Task: estimate the GGA-PBEsol result for the (001) surface of Co (space group Fm-3m) (8.7 Å film).
Answer: mean distance to the closest neighbouring atom 2.418 Å, film thickness (nucleus to nucleus) 6.843 Å and minimum nearest-neighbour distance 2.409 Å

Task: estimate the PBE+D3(BJ) result for an ultrathin sheet of ZrPtSe₂Te₂ (space group Pm) (1-layer slab).
Answer: mean distance to the closest neighbouring atom 2.622 Å, thickness between the outermost atoms 3.517 Å, a-axis length 3.824 Å and length of lattice vector b 6.353 Å

Measurements on Ga2AlN3 (alloy, P63mc) find a band gap of 4.09 eV (film, photoluminescence peak).
Task: estimate the PBE0@PBE result for the (010) facet of Ga₂AlN₃ (space group Immm) (6.2 Å thick).
Answer: computed Eg 2.3 eV

Q: What does GGA-PBEsol give for the (11-20) surface of NiFe (space group R-3m) (6.2 Å film)?
A: The surface energy per unit area is 2.6 J m⁻².

Task: estimate the GGA-PBEsol result for a neutral missing magnesium atom in MgSiO₃ (space group C2/m) (30-site supercell).
Answer: mean radial displacement of the defect's first coordination shell (positive outward) 0.014 Å and maximum atomic displacement in the host lattice 0.223 Å

Task: estimate the HSEsol result for indium replacing zinc in Mg₃ZnO₄ (space group P3m1) (1 in every 4 substituted) (remark: doubtful).
Answer: net magnetic moment of the simulation cell (spin only) 0.500 μ_B and maximum spin magnetic moment on a single atom 0.094 μ_B

Q: What does GGA-PBE give for the (100) facet of LaAu₂Si₂ (space group I4/mmm) (4.4 Å thick)?
A: The computed Eg is 0.0 eV.

Q: What does revPBE+D3 give for the (111) facet of Mg₃P₂ (space group Pn-3m) (3.5 Å thick) (remark: doubtful: it includes the strain energy of another functional's geometry)?
A: The surface energy per unit area is 0.8 J m⁻².